At the LDA level, tetragonal Mg2PdSn2 (I41/amd, No. 141) shows a DOS within ~0.2 eV of EF of 0.250 states/eV per atom.
At the r2SCAN+SOC level, the (100) surface of LaPt2B2C (I4/mmm) (9.6 Å film) shows a DOS within ~0.2 eV of EF of 0.366 states/eV per atom.
In experiments on DyRuAsO (Pmmn), the ordered moment is 7.6 μB (polycrystal, for Dy, 1.5 K, neutron powder diffraction). According to SOGGA, tetragonal DyRuAsO (P4/nmm, No. 129) has a DOS within ~0.2 eV of EF of 2.046 states/eV per atom, a spin polarization near the Fermi level of -87.69 % and a maximum spin magnetic moment on a single atom of 4.743 μB.
At the r2SCAN level, the (010) surface of Au4Al (Cmmm) (19.5 Å film) shows a DOS within ~0.2 eV of EF of 0.292 states/eV per atom.
At the PBEsol level, tetragonal Sc2ZrGa2 (P4/mbm, No. 127) shows a DOS within ~0.2 eV of EF of 1.168 states/eV per atom, a Hill shear modulus of 50.47 GPa, a VRH-averaged elastic modulus E of 128.0 GPa, an elastic tensor component C11 of 165.0 GPa, an elastic tensor component C12 of 61.84 GPa and an elastic tensor component C13 of 66.37 GPa.
At the MS-B86bl level, a (110) film of PdNi4 (~8 Å thick ({210} of the parent cubic lattice), outermost Ni replaced by Pt) shows a DOS within ~0.2 eV of EF of 1.032 states/eV per atom, a spin polarization near the Fermi level of -63.36 % and a maximum spin magnetic moment on a single atom of 1.003 μB.
According to r2SCAN, BaPdInGa (R3m) has a DOS within ~0.2 eV of EF of 0.708 states/eV per atom and an average Fermi velocity of 4.326 10⁵ m/s.
According to r2SCAN+rVV10, the (100) surface of TaAu5 (C2/m) (11.9 Å film) has a DOS within ~0.2 eV of EF of 0.395 states/eV per atom.
At the HSE06 level, the (100) surface of tetragonal V7Pt (I4/mmm, No. 139) (10.5-Å-thick slab) shows a DOS within ~0.2 eV of EF of 0.600 states/eV per atom.
At the HSE06 level, the (001) surface of A15 Mo (8.1-Å-thick slab) (remark: doubtful) shows a DOS within ~0.2 eV of EF of 0.632 states/eV per atom.
At the HISS level, the (0001) surface of cubic V (Im-3m, No. 229) (10.6-Å-thick slab) shows a DOS within ~0.2 eV of EF of 0.870 states/eV per atom.
At the HSE06 level, the (110) surface of tetragonal Ti3Rh2Pd (P4/mmm, No. 123) (6.1-Å-thick slab) shows a DOS within ~0.2 eV of EF of 0.598 states/eV per atom.